Q: What does r2SCAN meta-GGA give for Rb2UTiO6 in R3m?
A: The average volume per atom is 13.9 Å^3/atom.

Task: estimate the r2SCAN+rVV10 result for Tl4BaV2O8 in I4_1/a.
Answer: average volume per atom 18.2 Å^3/atom

Q: What does r2SCAN meta-GGA give for Ba3O2Te in I4/mmm?
A: The average volume per atom is 29.0 Å^3/atom.

Q: What does r2SCAN meta-GGA give for NaLaNi3As3O in P4/nmm?
A: The average volume per atom is 16.8 Å^3/atom.

Task: estimate the r2SCAN meta-GGA result for Li2MgTiO4 in I-4.
Answer: average volume per atom 11.3 Å^3/atom

Q: What does r2SCAN meta-GGA give for Mg5TlGa2 in I4/mcm?
A: The average volume per atom is 21.3 Å^3/atom.

Task: estimate the r2SCAN+rVV10 result for K2PdH8F12 in P-1.
Answer: average volume per atom 11.9 Å^3/atom

Q: What does r2SCAN meta-GGA give for LiCaF3 in R3c?
A: The average volume per atom is 11.4 Å^3/atom.

Q: What does r2SCAN meta-GGA give for Sc2Rh3In in P4/mmm?
A: The average volume per atom is 16.5 Å^3/atom.

Q: What does r2SCAN+rVV10 give for Ge2S3 in Cc?
A: The average volume per atom is 25.5 Å^3/atom.

Q: What does r2SCAN+D4 give for Lu2(CN2)Cl4 in C2/m?
A: The average volume per atom is 22.5 Å^3/atom.

Task: estimate the r2SCAN+rVV10 result for NaSi2P3 in Cc.
Answer: average volume per atom 20.0 Å^3/atom

Task: estimate the r2SCAN+rVV10 result for A15 Nb3Te.
Answer: average volume per atom 18.1 Å^3/atom

Task: estimate the r2SCAN meta-GGA result for Ag3BrCl2 in P-3m1.
Answer: average volume per atom 22.3 Å^3/atom

Q: What does r2SCAN meta-GGA give for Ni2IrZnN in P4/mmm?
A: The average volume per atom is 11.4 Å^3/atom.

Task: estimate the r2SCAN+rVV10 result for La4PSe3 in Pm-3m.
Answer: average volume per atom 27.9 Å^3/atom

Q: What does r2SCAN meta-GGA give for cristobalite-like BPO4?
A: The average volume per atom is 10.5 Å^3/atom.
In the lab, BPO4 (I-4) shows a volume of 10.38 Å³/atom (diffraction).

Task: estimate the HSE06 hybrid DFT result for CdGeTeO6 in P312.
Answer: average volume per atom 12.0 Å^3/atom

Task: estimate the r2SCAN+rVV10 result for SeO2 in P4_12_12.
Answer: average volume per atom 13.9 Å^3/atom
In experiments on SeO2 (P42/mbc), the volume is 14.75 Å³/atom (286 K, diffraction).

Task: estimate the r2SCAN meta-GGA result for TlNbO4 in P2/c.
Answer: average volume per atom 12.8 Å^3/atom

Q: What does rev-vdW-DF2 give for brucite Mg(OH)2?
A: The average volume per atom is 8.1 Å^3/atom.
In experiments on it, the volume is 8.20 Å³/atom (diffraction).

Task: estimate the r2SCAN+rVV10 result for BaSnTeS in P4/nmm.
Answer: average volume per atom 32.5 Å^3/atom

Task: estimate the r2SCAN meta-GGA result for BaRuRhB2 in I-4m2.
Answer: average volume per atom 17.8 Å^3/atom

Task: estimate the r2SCAN meta-GGA result for BaBiO2Br in I4mm.
Answer: average volume per atom 22.9 Å^3/atom